* calcite-type AlBO3, temperature: 300: DFT (PBEsol) largest eigenvalue of the κl tensor at 300 K (Peierls–Boltzmann equation, DFT-PBEsol) 41.92 W/(m·K), average κL at 300 K without isotope scattering (PBEsol, phonon BTE) 41.60 W/(m·K), four-phonon scattering fraction for heat-carrying phonons at 300 K (BTE, PBEsol) 3.4 %, mean free path at which the normalised cumulative κph reaches 0.5 at 300 K in PBEsol BTE calculations 35.4 nm, κL along a at 300 K (PBEsol, phonon BTE) 41.92 W/(m·K), BTE-calculated LTC parallel to the b axis at 300 K using the PBEsol functional 41.92 W/(m·K)
* K4Ba3Bi7O21 [R-3m, #166]: r2SCAN+rVV10 magnetization M 0.0 μ_B/atom
* Heusler ScPd2Sn [Fm-3m, #225]: phonons alone in r2SCAN, at 300 K electron λ_mfp (300 K, r2SCAN) 3.8 nm
* Au2O3 [Fdd2]: r2SCANh volume 13 Å^3/atom [measured: volume = 12.95 Å³/atom (diffraction)]
* Tl3TaS2 [R3m, #160]: r2SCAN+rVV10 volume 24 Å^3/atom
* (C2H6)(CH4)(HCl)2(PBrF2) [P1, #1]: r2SCAN+rVV10 D_calc 1.59 g/cm^3, formation energy ΔEcp relative to the most competing phases 44 meV per atom, cohesive energy of the solid 3.48 eV/atom
* Rb2In2TeS3 [Fmm2]: r2SCAN+rVV10 volume 29 Å^3/atom
* GaSiAsSe [P-3m1, #164]: PBEsol, with HSE06's band energies product of the hole mobility and the 3/2 power of the relative DOS effective mass 93 cm²/(V s), μh (basal plane) 140 cm²/(V s)
* Cs2RbAsTe3 [C2/c]: r2SCAN+rVV10 magnetization M 0.0 μ_B/atom
* ZnAs2 [P41212, #92], temperature: 600, bands: hse06, carriers: electrons, doping: 19: phonons at Γ and the response to a field (r2SCAN+rVV10) static relative permittivity supplied to AMSET 11.6, effective polar optical phonon energy ħω_po 25 meV
* K2ZnSiS4 [Fddd], (012) surface: DFT (r2SCAN) E_surf 0.2 J m⁻²
* LiPdCrO4 [P2/m, #10]: r2SCAN+U largest atomic magnetic moment 2.44 μB, saturation magnetization 0.00 T, energy change from FM to the most stable non-FM ordering -17 meV per magnetic atom